Simulation summary

With DFT-LDA, we obtain for CaNiAlSi₂ (I4̄m2, #119) (on the lattice of CaPdAlSi2) a density of electronic states g(E) within roughly 0.2 eV on either side of the Fermi level of 0.264 states/eV per atom.

Calculations on BiAlSb₂S₆ (R3m, #160) with r2SCAN+D3(BJ) yield a calculated minimum direct band gap of 0.988 eV.

Calculations on Ba₂Co₂RhAuB₄ (C222, #21) with PET-OMat-S (machine-learned potential) yield a bulk modulus of 88 GPa.

Calculations on EuAgTeF (P4/nmm, #129) with PBEsol+SOC yield a largest atomic spin magnetic moment of 6.604 Bohr magnetons and a maximum magnitude of the site-projected orbital moment of 0.094 Bohr magnetons.

Calculations on In₂Ga₂Te₅Se (Cm, #8) with r2SCAN+D3(BJ) yield a m_h* (harmonic average over directions) of 0.584 mₑ, a frequency of the highest optical mode at Γ in the computed cell of 235.1 cm⁻¹ and an energy of mixing ΔE_mix (reference states: InGaSe₃ and InGaTe₃, both in space group Cmc21) of 19.93 meV atom⁻¹.

With r²SCAN, we obtain for A15 Nb₃Rh (-1% biaxial strain in the (111) plane) a density of electronic states g(E) within roughly 0.2 eV on either side of the Fermi level of 0.667 states/eV per atom, a strain energy of 3.171 meV atom⁻¹ and a mean in-plane normal stress in the tension-positive convention of -3.005 GPa.

As measured, HfSb2 (Pnnm) has a volume of 24.00 Å³/atom (diffraction). With PET-OMAD-S (machine-learned potential), we obtain for HfSb₂ (P4/nmm, #129) a V/N of 23.6 Å^3/atom.

Calculations on CaCu₂Sn₂ (C2/m, #12) (-1.5% uniaxial strain along [001]) with MACE-MPA-0 (machine-learned potential) (remark: without LO-TO splitting) yield a highest optical phonon frequency at Γ of 200 cm⁻¹.

Calculations on ZrPd₂ (I4/mmm, #139) (on the lattice of TiPd2) with GGA-PBEsol yield a density of electronic states g(E) within roughly 0.2 eV on either side of the Fermi level of 0.569 states/eV per atom.

With r2SCAN+rVV10, we obtain for CdCo₂O₃ (P3m1, #156) (remark: not the ground state) a formation enthalpy of -1.07 eV atom⁻¹.

With r2SCAN+rVV10, we obtain for GeSb₄STe₆ (P3̄m1, #164) (remark: doubtful: the gap is so narrow that the bands may be inverted) an average electron effective mass of 0.12 mₑ.

With r²SCAN, we obtain for KLi₂SbSe₃S (Cm, #8) a formation enthalpy of -0.98 eV atom⁻¹.

With GGA-PBEsol, we obtain for Zr₂Pt₂GaP (I4̄2d, #122) (remark: doubtful) a static dielectric constant ε_0 of 21.5.

With HISS, we obtain for Ta₂Si (I4/mcm, #140) (remark: without LO-TO splitting) a highest optical phonon frequency at Γ of 451 cm⁻¹.

Calculations on InNiF₆ (R3̄, #148) with GGA-PBEsol (remark: doubtful) yield a frequency of the lowest Γ-point optical mode (negative values denote imaginary frequencies) of -53.62 cm⁻¹.

Calculations on Pb₄Cd₂Se₃S₃ (C2, #5) with r²SCAN (remark: doubtful) yield an average electron effective mass of 0.19 mₑ.